Simulation summary

CsBaI3 (Cmcm) was studied in r2SCAN+rVV10, where its shear modulus equals 5 GPa and its Young's modulus equals 13 GPa.
Within PBEsol, a (205)-oriented surface of Ti10O13 (C2/m) is found to have a work function of 2.52 eV.
BaMg3Cd12Te16 (I-43m) was studied in HSEsol, where its formation energy equals -0.68 eV per atom.
Within r2SCAN+D4, SbAsSe3 (P2_1/c) is found to have a formation energy of -0.20 eV per atom.
Within LDA, the (112) surface of Sc2PdAl8 (P4/mmm) is found to have a work function of 4.46 eV.
Within r2SCAN, a (013)-oriented surface of CaPdCu (Imma) is found to have a surface energy of 1.05 J/m².
Ag2CdGeSeS3 (Cm) was studied in HSE06, where its calculated band gap equals 1.42 eV.
Within r2SCAN+rVV10, Ba2BN2Br (R-3m) is found to have a magnetic moment of 0.00 μB per atom.
As measured, Cu3AsS4 (phase not stated) has a band gap of 1.24 eV (298 K). Cu3AsS4 (P-43m) was studied in HSE06, where its calculated band gap equals 0.00 eV.
Ag3CuIr4(SO4)8 (C2/m) (gap: HSE06, wavelength: 589, thickness: 500) was studied in r2SCAN with spin-orbit coupling, by independent particles and with the shift to HSE06's gap, at 589 nm, where its refractive index at 589 nm, if that lies below the direct gap with spin-orbit coupling equals 1.94 and its birefringence at 589 nm, if that lies below the direct gap with spin-orbit coupling equals 0.154.
ZrNb2Te6 (C2/m) was studied in r2SCAN+rVV10, where its largest atomic moment equals 0.39 μB, its magnetisation equals 0.00 T, its size of the spin polarisation at Fermi level equals 0.00 % and its lead of parallel spins over the best other order equals -12 meV per magnetic atom.
As measured, Ca5Ge3 (I4/mcm) has a density of 3.16 g/cm³ (Cr5B3 type, single crystal, X-ray density). Ca5Ge3 (I4/mcm) was studied in r2SCAN, where its density equals 3.17 g/cm³, its energy above competing phases equals 1 meV/atom, its cohesive energy equals 3.49 eV/atom and its states at Fermi level equals 0.20 per eV per atom.
As measured, Cd2ZnSe3 (alloy, P63mc) has a band gap of 1.99 eV (295 K, photoluminescence). Within HSE06, Cd2ZnSe3 (Imm2) is found to have a calculated least direct gap of 1.71 eV and a calculated band gap with spin-orbit coupling of 1.59 eV.
Within r2SCAN+rVV10, Y5SiTe4 (C2/m) is found to have a bulk modulus of 65 GPa.
orthorhombic calcium metagermanate perovskite was studied in r2SCAN+U, where its calculated least direct gap equals 2.96 eV.
A (001)-oriented surface of BaV3O8 (P2_1/m) (slab: large) was studied in the study of adsorption in HSE06 (starting from r2SCAN's structures), where its adsorption energy of OH by HSE06 equals 1.82 eV.
Within HSE06, Ti3Sn2O10 (P-42_1m) is found to have a calculated least direct gap of 3.54 eV.
Within r2SCAN, a (101)-oriented surface of MgPd5Sb (P4/mmm) is found to have a surface energy of 1.40 J/m².
BaDy2Te4 (Pnma) was studied in r2SCAN (remark: 4f levels left out), where its calculated band gap equals 1.12 eV.
YZr2N3 (I4/mmm) was studied in LDA, where its volume equals 12.3 Å³ per atom.
Within r2SCAN, the (31-3) surface of Li2Nb4O11 (C2/c) is found to have a surface energy of 0.91 J/m².
Y3Mo(PO4)4 (P1) was studied in r2SCAN, where its formation energy equals -2.94 eV per atom.
Within RPBE, a (010)-oriented surface of FeCo6 (C2/m) is found to have an adsorption energy of N by RPBE of -0.39 eV.
Within r2SCAN+rVV10, WMn2B (Cmcm) is found to have a volume of 10.7 Å³ per atom.